Computed values

GeSiO4 (space group Pmmm), neutral Si-on-Ge antisite (site 2 of 2), 36-atom cell, from the pure elements | SevenNet-l3i5 (machine-learned potential) | formation energy E_f: -3.12 eV
Hf2CN (space group P4/mmm) | PBE (remark: doubtful: it includes the strain energy of another functional's geometry) | enthalpy of formation: -1.52 eV per atom
monoclinic RbNaH₂O₂ (space group Pm, no. 6), neutral O vacancy defect (Vac_O) (5-fold site), 36-atom supercell, +1% in-plane biaxial strain, (001)-oriented in the ordered crystal's frame, pure-element reservoirs | LDA (remark: doubtful: it includes the strain energy of another functional's geometry) | formation energy E_f: 4.03 eV
Ga3AlP2As2 (space group Cm) | MACE-MPA-0 (machine-learned potential) | V/N: 22.2 A^3/atom
monoclinic Mg₂Ge₂As₃P (space group C2, no. 5) | LAK | effective mass of electrons: 0.14 m_0
vacancy-ordered double perovskite Rb₂TiCl₆ (space group Fm3̄m, no. 225), (111)-oriented surface, 11.8 Å thin film | PBE | specific surface energy: 0.06 J/m²
hexagonal La₂Zn₆Sn₃ intermetallic (space group P6̄2m, no. 189) | r2SCAN | D_calc: 7.056 g/cm3 | ⟨d_NN⟩: 2.756 angstrom | a: 8.014 angstrom | cell length c: 4.342 angstrom | average nearest-neighbor distance around Sn (CN = 5): 2.713 angstrom
trigonal TaNbCN (space group P3m1, no. 156), C-site S (S_C), 1/9 substitution | r2SCAN | DOS within ~0.4 eV of E_F: 0.447 states/eV per atom
trigonal Cd₃SSe₂ (space group P3̄m1, no. 164), neutral S vacancy defect (Vac_S), calculated in a cell of 24 atoms | PBEsol | average nearest-neighbor outward relaxation at the defect site: 0.079 angstrom | maximum atomic displacement in the host lattice: 0.094 angstrom
orthorhombic hafnium tantalum germanide HfTa₂Ge₆ (space group C222, no. 21), (001)-oriented surface, 13.7 Å thin film | r2SCAN | DOS within ~0.2 eV of E_F: 0.516 states/eV per atom
β-LiGaO₂, (100)-oriented surface, 8.1 Å thin film | LDA | electron affinity (EA): 4.14 eV
tetragonal Au₂CoSn intermetallic (space group P4mm, no. 99) | MS2 (remark: doubtful: the cell isn't fully relaxed) | theoretical band-gap energy: 0.00 eV
hexagonal Mn₃Pt intermetallic (space group P6₃/mmc, no. 194), (0001)-oriented surface, 7.9 Å thin film | LDA (remark: doubtful) | specific surface energy: 3.06 J/m²
hexagonal TaSiC₂ (space group P6₃mc, no. 186), (101̄0)-oriented surface, 11.1 Å thin film | PBE (remark: doubtful: it includes the strain energy of another functional's geometry) | specific surface energy: 1.66 J/m²
orthorhombic RuRhCoAl₃ intermetallic (space group Amm2, no. 38) | PBEsol | V/N: 12.6 A^3/atom
tetragonal silver indium gallium telluride Ag₂InGaTe₄ (space group I4̄, no. 82) | HSE06@PBE | theoretical band-gap energy: 1.01 eV [measured: AgGa0.5In0.5Te2 (alloy, I-42d): band gap = 1.16 eV (film, 295 K, optical absorption edge)]
orthorhombic cesium potassium palladium chloride CsK₃Pd₂Cl₈ (space group Fmmm, no. 69) | PBEsol | enthalpy of formation: -1.42 eV per atom
monoclinic AuIn₂Sn₂ intermetallic (space group C2/m, no. 12), (001)-oriented surface, 6.4 Å thin film | revPBE (remark: doubtful: it includes the strain energy of another functional's geometry) | specific surface energy: 0.21 J/m²
tetragonal ZrSiTe (space group P4/nmm, no. 129) | r2SCAN+rVV10 | V/N: 22.6 A^3/atom [measured: volume = 21.66 Å³/atom (295 K, diffraction)]
monoclinic yttrium scandium aluminum nitride YSc₂Al₂N₅ (space group C2/m, no. 12) | PET-MAD-S 1.6+D3(BJ) (machine-learned potential) | lowest ω_opt(Γ) (< 0 if imaginary): -110.6 cm-1
bct Sn (space group I4/mmm, no. 139), substitutional Pb atom (Pb_Sn), 12.5% Pb-doped | r2SCAN+rVV10 | DOS within ~0.4 eV of E_F: 0.520 states/eV per atom
AuNiSn intermetallic, thin (001)-oriented layer, ~12 Å thick, outermost Sn replaced by Sb | AM05 (remark: doubtful) | DOS within ~0.2 eV of E_F: 0.782 states/eV per atom
NaCl-type SnSe, (001)-oriented surface, 15.0 Å thin film | r2SCAN | theoretical band-gap energy: 0.24 eV [measured: bulk SnSe (Pnma): band gap = 0.9 eV (approximate)]
BaPtSi3 (space group I4mm), (100) surface, 8.8 Å film | RPBE (remark: doubtful) | DOS within ~0.2 eV of E_F: 0.375 states/eV per atom
TiTaC2 (space group P4/mmm) | PBE (remark: doubtful) | DOS within ~0.4 eV of E_F: 0.275 states/eV per atom
orthorhombic hafnium zirconium titanium oxide Hf₆ZrTiO₁₆ (space group Amm2, no. 38) | PBEsol (remark: doubtful) | direction-averaged hole mass m_h (harmonic mean): 1.645 m_0
monoclinic In₂GeSiO₇ (space group Cm, no. 8) | LDA | direction-averaged hole mass m_h (harmonic mean): 2.019 m_0
HgGeBrCl₅, 2D sheet | HSE06@PBE (remark: doubtful) | ionisation energy: 8.03 eV
monoclinic indium gallium nitride InGaN₂ (space group Cm, no. 8), (010)-oriented surface, 5.0 Å thin film | PW91 | ionisation energy: 5.26 eV
dyscrasite (Ag₃Sb) (space group Pmm2, no. 25), Ag-site Zn (Zn_Ag) (site 3 of 3), 1/24 substitution | PBEsol (remark: doubtful: it includes the strain energy of another functional's geometry) | substitution energy: 0.06 eV
hexagonal cesium rubidium nickel chloride CsRbNi₂Cl₆ (space group P6̄m2, no. 187) | PBE+U | magnetic moment per atom: 0.40 μ_B/atom
zinc-blende GaSb (space group F-43m), Zn substituting for Ga, 1 in 16 | PET-OMat-S (machine-learned potential) | substitution energy: 0.21 eV